First-principles data

InGa2 [Fd-3m], Pb substituting for In, 1 in 8; WC (remark: doubtful); average DOS within approximately ±0.4 eV of the Fermi level: 0.466 states/eV per atom
Hf2CS [#160]; r2SCAN+D3(BJ)-ATM; average DOS within approximately ±0.4 eV of the Fermi level: 0.139 states/eV per atom
Mg2Y3In (110) [#123], 5.3 Å thick film; DFT (r2SCAN); electron work function: 3.65 eV
Na5NpO6 [#12], point defect Sr(Na) (site 3 of 3), 1-in-15 replacement; SCAN+rVV10; net spin magnetisation per cell: 1 μB; largest single-site spin moment (m_max): 0.339 μB
Ca3TeC3 [P-6m2]; DFT (r2SCAN); median optical transition energy: 5.092 eV
SrPdSb [#109], neutral point defect V(Sb), 30 atoms per supercell, pure elements as reference; r2SCAN+SOC (remark: doubtful: it includes the strain energy of another functional's geometry); defect formation energy: 2.92 eV
Sc2Hf2Ir3 [#166]; optB88-vdW; average DOS within approximately ±0.4 eV of the Fermi level: 0.411 states/eV per atom
NbWGeSi3 [#99]; DFT (r2SCAN); average DOS within approximately ±0.4 eV of the Fermi level: 0.234 states/eV per atom
SrPb2Te3 [#164]; GW (G0W0 from r2SCAN); calculated widest DOS gap near the Fermi level E_F: 1.823 eV; calculated energy separation between the highest filled and lowest empty states: 1.823 eV
Mo2S2SeTe [#8], two-dimensional structure, 2-layer-thick film; DFT (LDA); direction-averaged hole mass m_h (harmonic mean): 2.059 m0
Y6Cu2ZnAg3 [#107]; DFT-PBEsol (remark: doubtful: the k-mesh, or the interpolation on it, may be too coarse); ΔH_mix relative to Y3CuZn2 (P4/mmm) and Y3CuAg2 (P4/mmm): 1.808 meV atom⁻¹
Sr6Y3CdAg5 [#12], far configuration; hybrid DFT (HSE06); average DOS within approximately ±0.4 eV of the Fermi level: 0.737 states/eV per atom
YNiZn3 (010) [#11], 8.0 Å thick film; DFT-PBEsol; average nearest-neighbor distance: 2.468 Å; vertical distance between the film's topmost and bottommost nuclei: 6.176 Å; minimum distance between any two atoms: 2.385 Å
TiRuAl5 [#123], point defect Zr(Ti), 1-in-4 replacement; r2SCAN-L (remark: doubtful: it includes the strain energy of another functional's geometry); ΔE_sub: -0.47 eV
SrGa2S4 [#66], point defect La(Sr), 1-in-4 replacement; DFT-PBEsol; calculated widest DOS gap near the Fermi level E_F: 2.358 eV; calculated energy separation between the highest filled and lowest empty states: 0.000 eV [expt.: undoped SrGa2S4 (orthorhombic layered, Fddd): band gap 3.93 eV (powder, UV-vis-NIR diffuse reflectance)]
Y2Rh2Zn [C2/c], (100) surface, 9.5 Å film; DFT (r2SCAN); calculated band gap: 0.00 eV
Ti3CuAl8 [Imm2], neutral Al vacancy (site 7 of 8), 24-atom cell; DFT (r2SCAN); average DOS within approximately ±0.4 eV of the Fermi level: 0.471 states/eV per atom
Ti4Si3Ge [#10], neutral point defect V(Ge), 32 atoms per supercell, pure elements as reference; DFT (r2SCAN); defect formation energy: 1.95 eV
V2NAs (11-20) [#194], 7.6 Å thick film; r2SCAN+rVV10; calculated band gap: 0.00 eV
Hf3TiNbN5 [R3m], neutral Hf vacancy (site 1 of 3), 40-atom cell; DFT (r2SCAN); average DOS within approximately ±0.4 eV of the Fermi level: 0.312 states/eV per atom
Rb2K2BeAs2, (11-20) film, about 8 Å thick (on the ordered crystal's own axes), with Mg for the outermost Be; hybrid DFT (HSE06); calculated E_g (direct): 0.791 eV
LiTcF6 [Fm-3m], neutral H interstitial, 32-atom cell; r2SCAN-L; average DOS within approximately ±0.4 eV of the Fermi level: 0.977 states/eV per atom
RbCaH3 [#221], point defect Sr(Ca), 1-in-8 replacement; hybrid DFT (HSE06) (remark: doubtful: it includes the strain energy of another functional's geometry); ΔE_sub: 0.33 eV
CoPt2Cu2 (11-20) [#160], 8.0 Å thick film; hybrid DFT (HSE06); magnetic moment per atom: 0.53 μB per atom